First-principles data

* LaNiSi (Cmce): r2SCAN+rVV10 volume 20.6 Å³ per atom
* 15R-ZnS (R3m): DFT-HSE06 volume 20.0 Å³ per atom; vs experiment: volume 19.85 Å³/atom (15-layer polytype, diffraction)
* NaCl-type gadolinium monosulfide: DFT-r2SCAN volume 21.8 Å³ per atom
* Pt₂SnSb (P6̄m2, no. 187): DFT-r2SCAN volume 20.5 Å³ per atom
* TbNi₂B₆ (Cmmm, no. 65): DFT-PBEsol volume 8.9 Å³ per atom
* Y8N7 (Fm-3m): r2SCAN+rVV10 volume 15.6 Å³ per atom
* NiAs-type CuSn: DFT-r2SCAN volume 18.6 Å³ per atom; vs experiment: volume 19.33 Å³/atom (diffraction)
* La(OH)2Cl (P21/m): DFT-r2SCAN volume 13.4 Å³ per atom
* Lu₂Ni₂In (Cmmm, no. 65): DFT-r2SCAN volume 19.0 Å³ per atom
* Chevrel Mo₃Se₄: r2SCAN+rVV10 volume 21.4 Å³ per atom; vs experiment: volume 21.06 Å³/atom (diffraction)
* AlMoReO₈ (P1̄, no. 2): DFT-r2SCAN volume 14.3 Å³ per atom
* ThNiCu (P6̄m2, no. 187): DFT-r2SCAN volume 18.7 Å³ per atom
* Ni₄SiP (Pmn2₁, no. 31): DFT-r2SCAN volume 11.0 Å³ per atom
* SrNi2 (Fd-3m): DFT-PBE volume 17.1 Å³ per atom
* CsTlF₂ (Pmmn, no. 59): r2SCAN+rVV10 volume 23.1 Å³ per atom
* lanthanum oxyselenide (P3̄m1, no. 164): r2SCAN+rVV10 volume 20.6 Å³ per atom; vs experiment: volume 20.44 Å³/atom (diffraction)
* tysonite lanthanum trifluoride (P3̄c1, no. 165): r2SCAN+rVV10 volume 13.5 Å³ per atom; vs experiment: volume 13.69 Å³/atom (diffraction)
* FeTiTe (F4̄3m, no. 216): DFT-r2SCAN volume 16.6 Å³ per atom
* AgCuO₂ (P6₃/mmc, no. 194): DFT-r2SCAN volume 11.7 Å³ per atom; vs experiment: AgCuO2 (R-3m): volume 12.39 Å³/atom (diffraction)
* Rb₂ScInO₄ (Pm, no. 6): DFT-r2SCAN volume 15.2 Å³ per atom
* ScPtZn (Pnma, no. 62): DFT-r2SCAN volume 17.2 Å³ per atom
* BaGa₂H₂ (P3̄m1, no. 164): DFT-r2SCAN volume 17.5 Å³ per atom; vs experiment: volume 17.40 Å³/atom (diffraction)
* HoIr2Si2 (P4/nmm): DFT-r2SCAN volume 16.4 Å³ per atom
* SmGa₂Al₂ (I4/mmm, no. 139): DFT-r2SCAN volume 19.2 Å³ per atom